1. Ca2OS (space group Pmmn): CHGNet 0.3.0 (machine-learned potential) shear modulus (VRH average) 27.37 GPa, E_Hill 72.19 GPa, Poisson's ratio ν_H in the Hill approximation 0.319, longitudinal wave velocity of the polycrystalline aggregate 6.138 km s⁻¹, isotropic aggregate V_S 3.166 km s⁻¹, θ_D^el 392.2 K
2. Ni4LaCaGe4 (space group P4/mmm): MACE-MPA-0 (machine-learned potential) minimum optical phonon frequency ω_min at the Γ point (imaginary modes negative) 44.09 cm^-1
3. HfLa2MgO6 (space group R-3): LDA electron band mass 2.02 m_0
4. SnC (space group P3m1): WC average DOS within approximately ±0.2 eV of the Fermi level 0.218 states/eV per atom
5. FeBe5 (space group F-43m), uniaxial [001] strain of -3%: PBEsol computed band gap 0.0 eV
6. ordered Mg1.5Zn0.5Pd (space group Cmmm), in the Mg3Au2Zn lattice: r2SCAN average nearest-neighbor distance ⟨d_NN⟩ 2.790 angstrom, average of the 14 shortest interatomic distances from the Pd site 3.013 angstrom
7. C6H4Br2S (space group P21/c): PET-MAD-S 1.6+D3(BJ) (machine-learned potential) volume 14 Å³/atom; vs observed: volume = 14.62 Å³/atom (173 K, diffraction)
8. NiRu3 (space group Pmm2): LDA volume 12 Å³/atom
9. Ag2InBiI6 (space group R3): r2SCAN (remark: doubtful) electron band mass 0.44 m_0
10. ordered Nb0.5Ta0.5Ir3 (space group P-6m2): LDA (remark: doubtful: it includes the strain energy of another functional's geometry) enthalpy of formation -0.6 eV atom⁻¹
11. Ga5CoY (space group P4/mmm): BEEF-vdW volume 18 Å³/atom
12. stannite Cu2ZnGeSe4 (space group I-42m): r²SCAN+rVV10 volume 21 Å³/atom; vs observed: volume = 21.73 Å³/atom (diffraction)
13. Fe2Sc4O (space group I4/mmm): PBEsol average DOS within approximately ±0.2 eV of the Fermi level 1.129 states/eV per atom, spin polarization near the Fermi level -49.02 %, highest spin magnetic moment among all atomic sites 1.438 μB
14. MoTi2ZrN4 (space group R3m), (0001)-plane biaxial strain: -1%: PBEsol E_strained − E_unstrained 2.931 meV per atom, average of the two in-plane principal stresses (tension taken as positive) -4.468 GPa
15. CrAgRb2I6 (space group P-3m1), FM state: LDA highest spin magnetic moment among all atomic sites 3.151 μB
16. Mn2Ir4InAl (space group P4/mmm): rVV10 (remark: without LO-TO splitting) highest phonon wavenumber at q = 0 (without LO–TO splitting) 316 cm^-1
17. InAlSc4Si4 (space group P4/m): r²SCAN+rVV10 reflectivity at 589 nm 52.29 %, n(589 nm) 3.880, extinction coefficient at 589 nm 2.952, n(193 nm) 1.577, extinction coefficient at 193 nm 2.412
18. Ti2LuMg3N3O3 (space group C2/m): PBEsol θ_D^el 747.1 K
19. MoCr2Se4Te2 (space group P3m1): BEEF-vdW (remark: not the ground state; doubtful) computed band gap 0.0 eV
20. Ti2NbAl (space group P4/mmm): r²SCAN+SOC average DOS within approximately ±0.2 eV of the Fermi level 0.995 states/eV per atom, ⟨v_F⟩ 3.592 10⁵ m/s
21. GaS (space group R-3m): TASK computed band gap 2.8 eV; vs observed: GaS (3-layer polytype, R-3m): band gap = 2.55 eV (film, room-temperature photoluminescence)
22. HgNa2Cs2Sb2 (space group R-3m): r2SCAN computed lowest direct bandgap 1.061 eV
23. NiTa3O8 (space group Cm): HSE06 enthalpy of formation -2.6 eV atom⁻¹
24. Cd2Li2KRbTe4 (space group C222): HSE06 (remark: without LO-TO splitting) highest phonon wavenumber at q = 0 (without LO–TO splitting) 299 cm^-1
25. CuMnV10Si4 (space group I-42m), P = 5 GPa: PET-MAD-S 1.6 (machine-learned potential) volume 12 Å³/atom
26. AgMg2Br5 (space group Cmcm): vdW-DF2 (remark: doubtful) m_h* (harmonic average over directions) 1.640 m_0
27. Sc2Te3 (space group Fddd), P = 2 GPa: vdW-DF3-opt2 volume 28 Å³/atom; vs observed: Sc2Te3 (Fddd) at ambient pressure: volume = 29.41 Å³/atom (298 K, diffraction)
28. SrCoZnGa2 (space group P4/mmm): revTPSS reflectivity at 589 nm 52.31 %, n(589 nm) 4.177, extinction coefficient at 589 nm 2.870, n(193 nm) 1.071, extinction coefficient at 193 nm 1.976
29. C2N4O4S3 (space group C2/c), P = 1.5 GPa: HSE06+D3 longest O bond length in the first coordination shell 1.227 angstrom, volumetric strain -10.14 %
30. C20H17ClN2O4 (space group P1), P = 4.5 GPa: DD-PBE0 computed lowest direct bandgap 4.929 eV
31. Bi2Sn2Ca (space group R-3m), (10-10)-plane biaxial strain: -1%: r2SCAN average DOS within approximately ±0.2 eV of the Fermi level 0.067 states/eV per atom, E_strained − E_unstrained 1.371 meV per atom, average of the two in-plane principal stresses (tension taken as positive) -0.695 GPa
32. VHfZr4N6 (space group C2/m): PBEsol θ_D^el 492.5 K